formula & symmetry & system & functional & remark & result & experiment \\
\hline
Os & P63/mmc & at 4 GPa & PBE & - & lattice parameter a 2.744 Å; lattice parameter c 4.334 Å; volumetric mass density 22.35 g cm⁻³; mean distance to the closest neighbouring atom 2.685 Å; minimum distance from Os to its nearest neighbors 2.685 Å; first-shell Os bond distance (max.) 2.744 Å & Os (hcp, P63/mmc) at ambient pressure: a = 2.734, c = 4.32 Å; Os (hexagonal, P63/mmc) at ambient pressure: density = 22.58 g/cm³ (293 K) \\
Re$_3$Mn$_3$In$_2$C$_2$ & P4mm, no. 99 & (110)-plane biaxial strain: +1% & PBEsol & not the ground state & lattice parameter a 4.037 Å; lattice parameter c 8.074 Å; volumetric mass density 12.33 g cm⁻³; mean distance to the closest neighbouring atom 2.151 Å; minimum distance from Mn to its nearest neighbors 1.902 Å; first-shell Mn bond distance (max.) 2.019 Å & - \\
PtPdSi2 & Pmn21 & -3% uniaxial strain along [100] & r2SCAN & - & lattice parameter a 3.457 Å; b-axis lattice constant 5.642 Å; lattice parameter c 6.088 Å; volumetric mass density 10.01 g cm⁻³; mean distance to the closest neighbouring atom 2.433 Å; minimum distance from Pd to its nearest neighbors 2.424 Å & - \\
GeSi$_2$ & P$\bar{3}$m1, no. 164 & uniaxial strain ε = +1.2% along [1$\bar{1}$00] & PBEsol & - & lattice parameter a 3.927 Å; lattice parameter c 9.505 Å; volumetric mass density 3.395 g cm⁻³; mean distance to the closest neighbouring atom 2.365 Å; minimum distance from Ge to its nearest neighbors 2.392 Å; first-shell Ge bond distance (max.) 2.455 Å & - \\
KCdSb & P4/nmm, no. 129 & uniaxial strain ε = +0.75% along [110] & r2SCAN & - & lattice parameter a 4.838 Å; lattice parameter c 8.272 Å; volumetric mass density 4.688 g cm⁻³; mean distance to the closest neighbouring atom 3.177 Å; minimum distance from Sb to its nearest neighbors 2.978 Å; first-shell Sb bond distance (max.) 2.978 Å & unstrained KCdSb (tetragonal, P4/nmm): a = 4.778, c = 8.277 Å (powder XRD) \\
SiO$_2$ (silicon dioxide) & C2/c, no. 15 & uniaxial strain ε = -2.25% along [100] & r2SCAN & - & lattice parameter a 8.732 Å; b-axis lattice constant 4.900 Å; lattice parameter c 8.804 Å; volumetric mass density 2.289 g cm⁻³; mean distance to the closest neighbouring atom 1.607 Å; minimum distance from O to its nearest neighbors 1.602 Å & unstrained SiO2 (hexagonal quartz-like): density = 2.65 g/cm³ \\
AgCo$_7$O$_8$ & R$\bar{3}$m, no. 166 & uniaxial strain ε = -1.5% along [0001] & PBE & - & lattice parameter a 5.929 Å; lattice parameter c 15.38 Å; volumetric mass density 6.899 g cm⁻³; mean distance to the closest neighbouring atom 2.033 Å; minimum distance from Ag to its nearest neighbors 2.374 Å; first-shell Ag bond distance (max.) 2.374 Å & - \\
MnFeCo3Ni3 & P-4m2 & +3.6% biaxial strain in the (001) plane & PBEsol & - & lattice parameter a 3.638 Å; lattice parameter c 6.577 Å; volumetric mass density 8.847 g cm⁻³; mean distance to the closest neighbouring atom 2.436 Å; minimum distance from Ni to its nearest neighbors 2.444 Å; first-shell Ni bond distance (max.) 2.572 Å & - \\
Ga$_2$O$_3$ (gallia) & R$\bar{3}$, no. 148 & - & PBEsol & - & lattice parameter a 5.035 Å; lattice parameter c 13.90 Å; volumetric mass density 6.118 g cm⁻³; mean distance to the closest neighbouring atom 1.919 Å; minimum distance from O to its nearest neighbors 1.899 Å; first-shell O bond distance (max.) 2.155 Å & Ga2O3 (alpha, R-3c): density = 6.44 g/cm³ \\
ZrGe2SiO8 & Cmmm & +0.8% biaxial strain in the (001) plane & PBEsol & - & lattice parameter a 6.267 Å; b-axis lattice constant 6.473 Å; lattice parameter c 5.885 Å; volumetric mass density 5.460 g cm⁻³; mean distance to the closest neighbouring atom 1.871 Å; minimum distance from Ge to its nearest neighbors 1.916 Å & - \\
SnSiO$_4$ & Pmn2$_1$, no. 31 & Pm ordered phase, 33% dissimilar pairs & PBEsol & - & lattice parameter a 2.961 Å; b-axis lattice constant 9.099 Å; lattice parameter c 4.427 Å; volumetric mass density 5.868 g cm⁻³; mean distance to the closest neighbouring atom 1.860 Å & - \\
Bi$_8$Te$_9$ & R$\bar{3}$m, no. 166 & (0001)-plane biaxial strain: +0.75% & PBE+D3(BJ) & - & lattice parameter a 4.444 Å; lattice parameter c 101.2 Å; volumetric mass density 8.118 g cm⁻³; mean distance to the closest neighbouring atom 3.109 Å; minimum distance from Bi to its nearest neighbors 3.064 Å; first-shell Bi bond distance (max.) 3.257 Å & unstrained Bi8Te9 (R-3m): a = 4.425 Å (powder XRD) \\
W$_3$Mo$_3$Co$_7$ & R3m, no. 160 & - & PBEsol & - & lattice parameter a 4.688 Å; lattice parameter c 25.29 Å; volumetric mass density 12.96 g cm⁻³; mean distance to the closest neighbouring atom 2.461 Å & - \\
C36 TiCo2 & P63/mmc & +1% uniaxial strain along [0001] & PBEsol & - & lattice parameter a 4.629 Å; lattice parameter c 15.26 Å; volumetric mass density 7.774 g cm⁻³; mean distance to the closest neighbouring atom 2.436 Å; minimum distance from Ti to its nearest neighbors 2.702 Å; first-shell Ti bond distance (max.) 2.866 Å & unstrained TiCo2 (β hP24, P63/mmc): a = 4.73 Å \\
MgZnO$_2$ & R$\bar{3}$m, no. 166 & uniaxial strain ε = +3% along [0001] & PBE & - & lattice parameter a 3.023 Å; lattice parameter c 15.26 Å; volumetric mass density 5.020 g cm⁻³; mean distance to the closest neighbouring atom 2.146 Å; minimum distance from Mg to its nearest neighbors 2.133 Å; first-shell Mg bond distance (max.) 2.133 Å & - \\
Ti$_3$Co$_3$GeSi$_2$ & P$\bar{6}$2m, no. 189 & - & r2SCAN & - & lattice parameter a 5.999 Å; lattice parameter c 3.757 Å; volumetric mass density 6.371 g cm⁻³; mean distance to the closest neighbouring atom 2.403 Å & - \\
TiTaC$_2$ & P4/mmm, no. 123 & - & PBE & - & lattice parameter a 3.123 Å; lattice parameter c 4.408 Å; volumetric mass density 9.762 g cm⁻³; mean distance to the closest neighbouring atom 2.204 Å & - \\
MoHfP$_2$ & P$\bar{3}$m1, no. 164 & - & PBE & - & lattice parameter a 3.316 Å; lattice parameter c 6.758 Å; volumetric mass density 8.678 g cm⁻³; mean distance to the closest neighbouring atom 2.521 Å; minimum distance from Mo to its nearest neighbors 2.488 Å; first-shell Mo bond distance (max.) 2.488 Å & - \\
HfPtSe4 & P2/m & +1% uniaxial strain along [001] & PBE+D3(BJ) & - & lattice parameter a 5.859 Å; b-axis lattice constant 3.737 Å; lattice parameter c 6.171 Å; volumetric mass density 8.478 g cm⁻³; mean distance to the closest neighbouring atom 2.576 Å; minimum distance from Pt to its nearest neighbors 2.545 Å & - \\
Ge$_2$SiC & P3m1, no. 156 & P = 12 GPa & r2SCAN & - & lattice parameter a 3.546 Å; lattice parameter c 11.72 Å; volumetric mass density 4.821 g cm⁻³; mean distance to the closest neighbouring atom 2.071 Å; minimum distance from Ge to its nearest neighbors 1.914 Å; first-shell Ge bond distance (max.) 2.330 Å & - \\
WMo$_3$ & R$\bar{3}$m, no. 166 & uniaxial strain ε = +2.4% along [1$\bar{1}$00] & PBE & - & lattice parameter a 9.106 Å; lattice parameter c 2.725 Å; volumetric mass density 12.20 g cm⁻³; mean distance to the closest neighbouring atom 2.725 Å; minimum distance from W to its nearest neighbors 2.725 Å; first-shell W bond distance (max.) 2.804 Å & - \\
LuSbAs & C2, no. 5 & uniaxial strain ε = +3% along [010] & PBEsol & - & lattice parameter a 5.737 Å; b-axis lattice constant 5.806 Å; lattice parameter c 16.79 Å; volumetric mass density 8.826 g cm⁻³; mean distance to the closest neighbouring atom 2.834 Å; minimum distance from As to its nearest neighbors 2.670 Å & - \\
Ti$_2$Si$_3$C$_5$ & P3m1, no. 156 & P = 2 GPa & r2SCAN & - & lattice parameter a 3.161 Å; lattice parameter c 13.09 Å; volumetric mass density 3.521 g cm⁻³; mean distance to the closest neighbouring atom 1.910 Å; minimum distance from Ti to its nearest neighbors 1.973 Å; first-shell Ti bond distance (max.) 2.084 Å & - \\
δ-molybdenum mononitride & P6$_3$mc, no. 186 & uniaxial strain ε = -2% along [1$\bar{1}$00] & r2SCAN & - & lattice parameter a 5.674 Å; lattice parameter c 5.656 Å; volumetric mass density 9.139 g cm⁻³; average lateral strain 0.512 % & unstrained MoN (hexagonal): density = 9.2 g/cm³ (298 K); unstrained MoN (hexagonal, N superlattice, P63mc): a = 5.725, c = 5.608 Å \\